{"formula": "CoPdSi2", "sg": "P21", "case": "(100) surface, 13.8 Å film", "xc": "PBE", "D(E) averaged from about 0.2 eV below to about 0.2 eV above E_F [states/eV per atom]": 0.502}
{"formula": "Hf2ZrSe3Te3", "sg": "Cm", "xc": "PBEsol", "D(E) averaged from about 0.2 eV below to about 0.2 eV above E_F [states/eV per atom]": 0.225}
{"formula": "theta-Al2O3", "sg": "C2/m", "xc": "PBE", "calculated lowest direct bandgap [eV]": 4.947, "measured": "Al2O3 (α, R-3c): band gap 8.8 eV (300 K)"}
{"formula": "monoclinic PbMnCl2I2", "sg": "P2/m", "xc": "LDA (VWN)+U", "magnetization M [μB/atom]": 0.83}
{"formula": "CrFe2", "sg": "P-3m1", "case": "(10-10) surface, 13.7 Å film", "xc": "PBEsol", "surface energy σ [J m-2]": 3.32}
{"formula": "monoclinic Mo3SeS5", "sg": "Cm", "xc": "GFN1-xTB (tight binding)", "remark": "doubtful: it relaxed to a cell whose proportions differ from the given one's by over 8%", "conduction-band effective mass [m_e]": 0.84}
{"formula": "In2S3", "sg": "R-3c", "xc": "HSE06@PBE", "calculated lowest direct bandgap [eV]": 1.346, "measured": "In2S3 (β, I41/amd): smallest direct gap 2.03 eV (300 K, optical)"}
{"formula": "YSc2Al2GaN6", "sg": "C2", "xc": "PBE0", "remark": "doubtful: it includes the strain energy of another functional's geometry", "ΔE_mix vs. C2 YSc4GaN6 and C2 YAl4GaN6 [meV/atom]": 58.83}
{"formula": "rhombohedral tungsten(IV) sulfide", "case": "two-dimensional (2D) nanosheet, 4-layer slab", "xc": "optB88-vdW", "remark": "doubtful", "ionization energy [eV]": 5.13, "measured": "WS2 (R3m): ionisation energy 5.74 eV (film, 1 layer)"}
{"formula": "Ni2GeSi", "sg": "Pmn21", "xc": "vdW-DF-cx", "D(E) averaged from about 0.2 eV below to about 0.2 eV above E_F [states/eV per atom]": 0.277}
{"formula": "orthorhombic B3P2N", "sg": "Cmc21", "case": "substitutional C on the N site, 1 out of 8", "xc": "PBEsol", "unit-cell edge length a [Å]": 8.948, "unit cell dimension b [Å]": 5.160, "unit-cell edge length c [Å]": 4.923, "mean dopant-site bond length (CN = 4) [Å]": 1.639, "change in average atomic volume [%]": 0.358}
{"formula": "monoclinic BiSb3Se3Te3", "sg": "Cm", "xc": "PET-OMat-S+D3(BJ) (machine-learned potential)", "remark": "without LO-TO splitting", "highest phonon wavenumber at q = 0 (without LO–TO splitting) [cm⁻¹]": 179}